rock salt barium monotelluride in Fm-3m was studied in DFT-PBEsol, where its a equals 6.949 Å, its crystal density equals 5.244 g/cm3, its mean nearest-neighbour distance equals 3.474 Å, its smallest first-neighbour distance of barium equals 3.474 Å and its longest Ba–X distance (X = first-shell neighbor) equals 3.474 Å. In the lab, BaTe (Fm-3m) shows a = 7 Å (cF8) and a density of 5.13 g/cm³ (298 K). Within DFT-PBEsol, zinc-blende InSb in F-43m is found to have an a of 6.523 Å, a crystal density of 5.661 g/cm3, a mean nearest-neighbour distance of 2.825 Å and a mean bond length at the In site for 4-fold coordination of 2.825 Å. When it is measured, a = 6.48 Å (cubic) and the density is 5.76 g/cm³ (solid at its melting point). Lu in P63/mmc (+2% biaxial strain in the (0001) plane) was studied in DFT-PBEsol, where its a equals 3.515 Å, its lattice constant c equals 5.304 Å, its crystal density equals 10.24 g/cm3, its mean nearest-neighbour distance equals 3.339 Å, its smallest first-neighbour distance of lutetium equals 3.339 Å and its longest Lu–X distance (X = first-shell neighbor) equals 3.515 Å. Measurements on unstrained Lu (hcp, P63/mmc) find a = 3.5, c = 5.5 Å. Measurements on unstrained Lu (α, hcp, P63/mmc) find a density of 9.84 g/cm³ (293 K). Within DFT-PBEsol, Al1 Ga2 N3 in P3m1 (+2% (0001) biaxial strain) is found to have an a of 3.217 Å, a lattice constant c of 7.662 Å, a crystal density of 5.040 g/cm3, a mean nearest-neighbour distance of 1.933 Å, a smallest first-neighbour distance of nitrogen of 1.893 Å and a longest N–X distance (X = first-shell neighbor) of 1.966 Å. Within DFT-PBEsol, xenotime yttrium(III) phosphate in I41/amd is found to have an a of 6.893 Å, a lattice constant c of 6.003 Å, a crystal density of 4.282 g/cm3 and a mean nearest-neighbour distance of 1.675 Å. Experimentally, it has a = 6.89, c = 6.04 Å (xenotime, natural mineral) and a density of 4.277 g/cm³ (xenotime, X-ray cell). chalcopyrite silver gallium ditelluride was studied in DFT-PBEsol, where its a equals 6.270 Å, its lattice constant c equals 12.14 Å, its crystal density equals 6.025 g/cm3, its mean nearest-neighbour distance equals 2.663 Å and its mean bond length at the Ga site for 4-fold coordination equals 2.638 Å. Measurements on it find a = 6.29, c = 11.94 Å and a density of 6.05 g/cm³ (chalcopyrite, X-ray). C2 Si1 Ti1 in P3m1 was studied in DFT-r2SCAN, where its a equals 3.237 Å, its lattice constant c equals 5.143 Å, its crystal density equals 3.558 g/cm3 and its mean nearest-neighbour distance equals 1.916 Å. As1 Ga1 In1 N1 in Pmm2 was studied in DFT-PBEsol, where its a equals 3.537 Å, its unit-cell parameter b equals 3.851 Å, its lattice constant c equals 5.453 Å, its crystal density equals 6.114 g/cm3 and its mean nearest-neighbour distance equals 2.174 Å. BeTe in F-43m was studied in DFT-PBEsol, where its a equals 5.612 Å, its crystal density equals 5.134 g/cm3, its mean nearest-neighbour distance equals 2.430 Å, its smallest first-neighbour distance of tellurium equals 2.430 Å and its longest Te–X distance (X = first-shell neighbor) equals 2.430 Å. Measurements on it find a = 5.627 Å (zincblende) and a density of 5.09 g/cm³ (zincblende, calculated density). zinc-blende GaP in F-43m (at 8 GPa) was studied in DFT-PBEsol, where its a equals 5.294 Å, its crystal density equals 4.507 g/cm3, its mean nearest-neighbour distance equals 2.292 Å, its smallest first-neighbour distance of phosphorus equals 2.292 Å, its longest P–X distance (X = first-shell neighbor) equals 2.292 Å and its volume change equals -7.580 %. As measured, GaP (cubic -43m, F-43m) at ambient pressure has a density of 4130 kg/m³. As measured, GaP (zinc blende, F-43m) at ambient pressure has a = 5.45 Å. Within DFT-PBEsol, B1 Ga1 P2 in P-4m2 (+3% (001) biaxial strain) is found to have an a of 3.577 Å, a lattice constant c of 5.034 Å, a crystal density of 3.674 g/cm3, a mean nearest-neighbour distance of 2.135 Å, a smallest first-neighbour distance of boron of 2.078 Å and a longest B–X distance (X = first-shell neighbor) of 2.078 Å. Within DFT-PBEsol, rock salt tantalum(IV) carbide in Fm-3m is found to have an a of 4.439 Å, a crystal density of 14.65 g/cm3 and a mean nearest-neighbour distance of 2.219 Å. In the lab, TaC (Fm-3m) shows a = 4.457 Å (halite type) and a density of 14.48 g/cm³ (theoretical (fully dense)). Within DFT-PBEsol, hexagonal zinc telluride in P63mc is found to have an a of 4.280 Å, a lattice constant c of 7.046 Å, a crystal density of 5.732 g/cm3 and a mean nearest-neighbour distance of 2.627 Å. Experiment gives ZnTe (P63mc) a = 4.31, c = 7.09 Å (wurtzite, 298 K). Experiment gives ZnTe (F-43m) a density of 5.636 g/cm³ (300 K). beta-cristobalite silicon(IV) oxide in I-42d was studied in DFT-PBEsol, where its a equals 4.978 Å, its lattice constant c equals 7.339 Å, its crystal density equals 2.194 g/cm3 and its mean nearest-neighbour distance equals 1.621 Å. As measured, it has a = 5.07, c = 7.17 Å (β-cristobalite). As measured, SiO2 (amorphous, fused quartz) has a density of 2200 kg/m³, or 2.2 g/cm³ (298 K). ordered W0.5Mo0.5 in Cmmm was studied in DFT-PBEsol, where its a equals 3.144 Å, its unit-cell parameter b equals 4.444 Å, its lattice constant c equals 4.441 Å, its crystal density equals 14.98 g/cm3 and its mean nearest-neighbour distance equals 2.720 Å. rock-salt ScP in Fm-3m (at 4 GPa) was studied in DFT-PBEsol, where its a equals 5.187 Å, its crystal density equals 3.613 g/cm3, its mean nearest-neighbour distance equals 2.594 Å, its smallest first-neighbour distance of phosphorus equals 2.594 Å, its longest P–X distance (X = first-shell neighbor) equals 2.594 Å and its volume change equals -3.521 %. When ScP (Fm-3m) at ambient pressure is measured, a = 5.312 Å (X-ray diffraction). When ScP (NaCl type, Fm-3m) at ambient pressure is measured, the density is 3.365 g/cm³ (powder, x-ray density). ordered Hf0.5Ti0.5N in R3m was studied in DFT-PBEsol, where its a equals 3.336 Å, its lattice constant c equals 16.30 Å, its crystal density equals 8.066 g/cm3 and its mean nearest-neighbour distance equals 2.012 Å. Within DFT-PBEsol, elemental rubidium (Rb) in Im-3m (+2.4% (111) biaxial strain) is found to have an a of 5.634 Å, a crystal density of 1.589 g/cm3, a mean nearest-neighbour distance of 4.752 Å, a smallest first-neighbour distance of rubidium of 4.752 Å, a longest Rb–X distance (X = first-shell neighbor) of 4.921 Å and a strain perpendicular to the (111) plane of -1.543 %. Measurements on unstrained Rb (bcc, Im-3m) find a = 5.63 Å. Measurements on unstrained Rb (cubic, Im-3m) find a density of 1.53 g/cm³. Within DFT-PBEsol, rubidium hexafluoronickelate(IV) (Rb2NiF6) in Fm-3m is found to have an a of 8.411 Å, a crystal density of 3.836 g/cm3 and a mean nearest-neighbour distance of 2.055 Å. Experimentally, Rb2NiF6 (Fm-3m) has a = 8.45 Å (cubic). Within DFT-PBEsol, hcp zinc metal in P63/mmc is found to have an a of 2.612 Å, a lattice constant c of 4.798 Å, a crystal density of 7.658 g/cm3 and a mean nearest-neighbour distance of 2.612 Å. Experiment gives it a = 2.7 Å (hcp, 298 K) and a density of 7.1 g/cm³ (hcp, 298 K). Mg2 O3 Zn1 in P-3m1 was studied in DFT-r2SCAN, where its a equals 2.989 Å, its lattice constant c equals 7.302 Å, its crystal density equals 4.762 g/cm3 and its mean nearest-neighbour distance equals 2.101 Å. lithium calcium germanate (Li2CaGeO4) in I-42m was studied in DFT-PBEsol, where its a equals 5.126 Å, its lattice constant c equals 6.562 Å, its crystal density equals 3.671 g/cm3 and its mean nearest-neighbour distance equals 1.892 Å. In the lab, Li2CaGeO4 (I-42m) shows a = 5.141, c = 6.595 Å. cadmium monoxide (CdO) in Fm-3m was studied in DFT-PBEsol, where its a equals 4.703 Å, its crystal density equals 8.201 g/cm3 and its mean nearest-neighbour distance equals 2.351 Å. In experiments on it, a = 4.68 Å (cubic) and the density is 8.15 g/cm³ (293 K, crystalline). Within DFT-PBEsol, Li2 O2 Pd1 in Immm is found to have an a of 2.998 Å, a unit-cell parameter b of 3.764 Å, a lattice constant c of 9.103 Å, a crystal density of 4.924 g/cm3, a mean nearest-neighbour distance of 1.949 Å and a smallest first-neighbour distance of oxygen of 1.928 Å. Measurements on it find a = 2.975, b = 3.74, c = 9.354 Å (diffraction, on the paper's own axes) and a density of 4.85 g/cm³ (Li2CuO2 type, single crystal, X-ray density, single-crystal X-ray diffraction).